Calculations on In3Te2S2 (C2/m) with PBEsol yield a crystal density of 6.093 g/cc, a ⟨d$_{NN}$⟩ of 2.727 Å, a cell length a of 13.06 Å, a b of 3.978 Å, a c of 7.017 Å and a β (conventional cell) of 97.05 degrees.
With r2SCAN, we obtain for La2ScInO (P4/mmm) a crystal density of 6.331 g/cc, a ⟨d$_{NN}$⟩ of 2.600 Å, a cell length a of 5.209 Å, a c of 4.384 Å and an average distance from the La site to its 2 nearest neighbors of 2.605 Å.
With PBEsol, we obtain for KO$_{8}$ (F222) a crystal density of 2.025 g/cc, a ⟨d$_{NN}$⟩ of 1.396 Å, a b of 7.189 Å, a c of 10.68 Å and an average distance from the K site to its 8 nearest neighbors of 2.754 Å.
With r2SCAN, we obtain for Sc$_{3}$AlN$_{4}$ (Cmmm) a crystal density of 4.245 g/cc, a ⟨d$_{NN}$⟩ of 2.175 Å, a cell length a of 6.203 Å, a b of 8.834 Å, a c of 3.111 Å and an average distance from the Al site to its 6 nearest neighbors of 2.150 Å.
With r2SCAN, we obtain for MgCuAl (Imma) a crystal density of 4.085 g/cc, a ⟨d$_{NN}$⟩ of 2.645 Å, a cell length a of 5.126 Å, a b of 5.210 Å, a c of 6.992 Å and an average distance from the Cu site to its 6 nearest neighbors of 2.540 Å.
Calculations on VMnAl (I4mm) with r2SCAN yield a crystal density of 5.833 g/cc, a ⟨d$_{NN}$⟩ of 2.449 Å, a cell length a of 2.943 Å, a c of 8.736 Å and an average distance from the V site to its 13 nearest neighbors of 2.667 Å.
With r2SCAN, we obtain for Cu2SnGeP4 (I-4) a crystal density of 4.646 g/cc, a ⟨d$_{NN}$⟩ of 2.300 Å, a cell length a of 5.413 Å, a c of 10.79 Å and an average distance from the Cu site to its 4 nearest neighbors of 2.260 Å.
Calculations on In$_{2}$Ga$_{2}$Sb$_{3}$As (P3m1) with r2SCAN yield a crystal density of 5.511 g/cc, a ⟨d$_{NN}$⟩ of 2.667 Å, a cell length a of 4.397 Å, a c of 14.57 Å and an average distance from the Sb site to its 4 nearest neighbors of 2.734 Å.
With r2SCAN, we obtain for ScIrCo$_{4}$ (F$\bar{4}$3m) a crystal density of 10.28 g/cc, a ⟨d$_{NN}$⟩ of 2.504 Å, a cell length a of 6.735 Å and an average distance from the Sc site to its 16 nearest neighbors of 2.822 Å.
Calculations on Fe5In (P-3m1) with r2SCAN yield a crystal density of 8.277 g/cc, a ⟨d$_{NN}$⟩ of 2.484 Å, a cell length a of 4.169 Å, a c of 5.252 Å and an average distance from the In site to its 14 nearest neighbors of 2.779 Å.
Calculations on WSiC2 (Pmc21) with r2SCAN yield a crystal density of 8.819 g/cc, a ⟨d$_{NN}$⟩ of 1.910 Å, a cell length a of 3.212 Å, a b of 6.143 Å, a c of 4.503 Å and an average distance from the W site to its 5 nearest neighbors of 2.161 Å.
Calculations on YCoSi (P4/nmm) with r2SCAN yield a crystal density of 5.615 g/cc, a ⟨d$_{NN}$⟩ of 2.513 Å, a cell length a of 3.900 Å, a c of 6.841 Å and an average distance from the Co site to its 4 nearest neighbors of 2.313 Å.
Calculations on ZrPdSi$_{2}$ (R$\bar{3}$m) with r2SCAN yield a crystal density of 6.496 g/cc, a ⟨d$_{NN}$⟩ of 2.528 Å, a cell length a of 4.002 Å, a c of 14.03 Å and an average distance from the Pd site to its 6 nearest neighbors of 2.445 Å.
With PBEsol, we obtain for SnTe (Pnma) a crystal density of 6.789 g/cc, a ⟨d$_{NN}$⟩ of 2.958 Å, a cell length a of 8.474 Å, a b of 4.406 Å, a c of 6.454 Å and an average distance from the Sn site to its 8 nearest neighbors of 3.307 Å. In experiments on SnTe (β, cubic, Fm-3m), the density is 6.445 g/cm³.
Calculations on Sr3Sc2Cu2O5S2 (I4/mmm) with HSE06 yield a crystal density of 4.810 g/cc, a ⟨d$_{NN}$⟩ of 2.273 Å, a cell length a of 4.067 Å, a c of 26.04 Å and an average distance from the S site to its 4 nearest neighbors of 2.441 Å. Measurements on it find a = 4.076, c = 25.985 Å (diffraction).
Calculations on Cs4Ca2TeS3 (Cm) with HSE06 yield a crystal density of 3.347 g/cc, a ⟨d$_{NN}$⟩ of 3.049 Å, a cell length a of 15.92 Å, a b of 7.311 Å, a c of 8.024 Å and a β (conventional cell) of 117.4 degrees.
Calculations on InPdCu$_{2}$Sn$_{8}$ (I4/mmm) with r2SCAN yield a crystal density of 7.383 g/cc, a ⟨d$_{NN}$⟩ of 2.838 Å, a cell length a of 6.647 Å, a c of 13.22 Å and an average distance from the Pd site to its 8 nearest neighbors of 2.835 Å.
Calculations on In$_{2}$GaAl$_{3}$As$_{6}$ (P31m) with r2SCAN yield a crystal density of 4.671 g/cc, a ⟨d$_{NN}$⟩ of 2.480 Å, a cell length a of 7.105 Å, a c of 6.748 Å and an average distance from the As site to its 4 nearest neighbors of 2.520 Å.
With r2SCAN, we obtain for CsCl-type CoSi (Pm$\bar{3}$m) a crystal density of 6.860 g/cc, a ⟨d$_{NN}$⟩ of 2.392 Å, a cell length a of 2.762 Å and a min. NN distance for Co of 2.392 Å. In experiments on CoSi (B20, P213), the density is 6.5 g/cm³.
Calculations on AuNO$_{3}$ (R$\bar{3}$c) with PBEsol yield a crystal density of 6.557 g/cc, a ⟨d$_{NN}$⟩ of 1.500 Å, a cell length a of 4.951 Å, a c of 18.54 Å and an average distance from the Au site to its 6 nearest neighbors of 2.426 Å.
With r2SCAN, we obtain for LaYGa2 (P4/mmm) a crystal density of 6.176 g/cc, a ⟨d$_{NN}$⟩ of 3.129 Å, a cell length a of 3.668 Å, a c of 7.339 Å and an average distance from the Ga site to its 13 nearest neighbors of 3.341 Å.
With r2SCAN, we obtain for MgAuZn$_{2}$ (P4/mmm) a crystal density of 9.182 g/cc, a ⟨d$_{NN}$⟩ of 2.801 Å, a cell length a of 3.961 Å, a c of 4.058 Å and an average distance from the Au site to its 12 nearest neighbors of 2.824 Å.
Calculations on NbAl$_{3}$ (R$\bar{3}$m) with r2SCAN yield a crystal density of 4.617 g/cc, a ⟨d$_{NN}$⟩ of 2.805 Å and an average nearest-neighbor distance around Nb (CN = 12) of 2.807 Å. When NbAl3 (I4/mmm) is measured, the density is 4.54 g/cm³.
Calculations on CsAgCaH4 (I4mm) with PBEsol yield a crystal density of 3.563 g/cc, a ⟨d$_{NN}$⟩ of 2.152 Å, a cell length a of 3.991 Å, a c of 16.67 Å and an average distance from the Ag site to its 9 nearest neighbors of 3.174 Å.